Formula, Space group, Case, Theory, Result, observed
Mo2S3, P21/m, -, r²SCAN+rVV10, average volume per atom 16.5 A^3/atom, volume = 16.48 Å³/atom (diffraction)
double perovskite Sr2InTaO6, -, -, DFT-r2SCAN, magnetic moment per atom 0.00 μ_B/atom, -
NaLuS2, R-3m, compare: mixture, DFT (LDA), LDA equilibrium volume 20.26 A^3/atom; LDA formation energy -1.897 eV/atom, "volume = 21.69 Å³/atom (300 K, diffraction)"
Ca2YNbO6, P2_1/c, -, r²SCANh, average volume per atom 13.0 A^3/atom, -
LuO(IO3), C2/m, -, DFT-HSE06, average volume per atom 14.6 A^3/atom, -
Tl2PdBr4, P4/mmm, -, DFT-HSE06, computed band gap 1.41 eV, -
La2MoO6, P-3m1, -, DFT-r2SCAN, magnetic moment per atom 0.00 μ_B/atom, -
CuCrOCl2, C2/c, -, DFT-PBE, heat of formation -0.91 eV/atom, -
KLiMgTe2, I-4m2, -, DD-r²SCANH with spin-orbit coupling, computed band gap 3.74 eV, -
YUAs2, Fd-3m, -, DFT-r2SCAN, maximum atomic magnetic moment μ_max 2.40 μ_B; saturation magnetization 0.31 T; spin polarization ratio at the Fermi energy (absolute value) 64 %; energy of the lowest non-ferromagnetic order relative to the ferromagnetic state 37 meV per magnetic atom, -
Lu2NbO5(OH), P1, -, DFT-r2SCAN, density 7.43 g/cm³; energy above the lowest-energy combination of other phases 45 meV/atom; cohesive energy E_c 6.59 eV/atom, -
KCuCoSe2, Cccm, -, r²SCAN+rVV10, magnetic moment per atom 0.00 μ_B/atom, -
CsBa3GeCl3, Pm-3m, -, DFT-r2SCAN, density 4.05 g/cm³; energy above the lowest-energy combination of other phases 19 meV/atom; cohesive energy E_c 3.71 eV/atom; DOS(E_F) 0.06 per eV per atom, -
OH2Br2Cl, P1, -, optB86b-vdW, density 2.91 g/cm³; energy above the lowest-energy combination of other phases 41 meV/atom, -
TaOs2B6, Cmcm, no spin, DFT-r2SCAN, heat of formation -0.37 eV/atom, -
NiHPO4·4H2O, P1, -, DFT-PBEsol, average volume per atom 7.9 A^3/atom, -
Gd2CICl, P3m1, -, r²SCAN+rVV10, heat of formation -1.44 eV/atom, -
FeNbO4, P-42_1m, -, r²SCAN+U, density 5.29 g/cm³; energy above the lowest-energy combination of other phases 23 meV/atom, -
Pb3(PF6)F5, P1, -, DFT (LDA), magnetic moment per atom 0.00 μ_B/atom, -
KCoF4, Cmcm, -, r²SCAN+U, heat of formation -2.53 eV/atom, -
SrAs2O6, P-31m, -, r²SCAN+rVV10, computed band gap 4.43 eV, -
Li8Sb2O9, P-1, -, DFT-r2SCAN, computed band gap 3.79 eV, -
LaMgAl, Pnma, no spin, DFT-r2SCAN, heat of formation -0.32 eV/atom, -
cubic Laves phase SrPd2, -, -, DFT-r2SCAN, magnetic moment per atom 0.00 μ_B/atom, -